Simulation summary

With PBE+U, we obtain for Li5Sn2Mn5O12 (C2) a total magnetic moment per atom of 1.00 μ_B/atom.
Calculations on ScBiMn2O6 (R3) (+3.6% uniaxial strain along [0001], other dimensions held) with PBEsol yield a total magnetic moment per atom of 0.80 μ_B/atom.
With PBE, we obtain for rhombohedral MnCoFe$_{2}$ (R3m) (ε$_{biax}$ = -1.5% in the (0001) plane) (remark: doubtful) a total magnetic moment per atom of 0.88 μ_B/atom.
Calculations on rhombohedral NiCo$_{2}$Fe$_{2}$ (R3m) with LDA yield a total magnetic moment per atom of 1.64 μ_B/atom.
Calculations on orthorhombic FeLaSrO$_{4}$ (Cmcm) with r²SCAN yield a total magnetic moment per atom of 0.00 μ_B/atom.
With PBE+rVV10L+U, we obtain for rhombohedral MnS (manganese monosulfide) (R$\bar{3}$m) a total magnetic moment per atom of 0.00 μ_B/atom.
Calculations on monoclinic MnCr$_{2}$S$_{4}$ (manganese thiochromite) (C2/m) (uniaxially strained by +2.4% along [010], zero transverse strain) with PBEsol yield a total magnetic moment per atom of 0.15 μ_B/atom. When unstrained MnCr2S4 (Fd-3m) is measured, the saturation moment per atom is 0.1857 μB (powder, 4.2 K, magnetisation).
With PBE+U, we obtain for tetragonal Re$_{4}$GdSi$_{2}$ (P4$_{2}$/mnm) a total magnetic moment per atom of 1.01 μ_B/atom.
Calculations on FeCoNi (Amm2) (-3% biaxial strain in the (001) plane) with PBEsol yield a total magnetic moment per atom of 1.50 μ_B/atom. Experiment gives unstrained Fe0.333Co0.333Ni0.333 (alloy, Fm-3m) a saturation moment per atom of 1.702 μB (5 K, SQUID magnetometry).
With PBE, we obtain for rhombohedral Cu$_{2}$Ag$_{2}$Co (R3m) (ε$_{biax}$ = +1.5% in the (0001) plane) a total magnetic moment per atom of 0.33 μ_B/atom.
With PBEsol, we obtain for cubic NiVSi (F$\bar{4}$3m) ([001], [110] shear strain component = +1.12%) a total magnetic moment per atom of 0.29 μ_B/atom.
Calculations on orthorhombic CrTlCoO$_{4}$ (Imma) with PBE+U yield a total magnetic moment per atom of 0.00 μ_B/atom.
Calculations on orthorhombic NbV$_{2}$TiO$_{8}$ (Cmm2) (-3% axial strain in the [001] direction) with AM05 yield a total magnetic moment per atom of 0.25 μ_B/atom.
With rev-vdW-DF2, we obtain for double perovskite OsZnBa$_{2}$O$_{6}$ a total magnetic moment per atom of 0.20 μ_B/atom.
Calculations on orthorhombic PtMoSe$_{4}$ (Cmmm) with PBE yield a total magnetic moment per atom of 0.12 μ_B/atom.
Calculations on rhombohedral CrNaK$_{3}$Cl$_{6}$ (R$\bar{3}$m) with r²SCAN yield a total magnetic moment per atom of 0.36 μ_B/atom.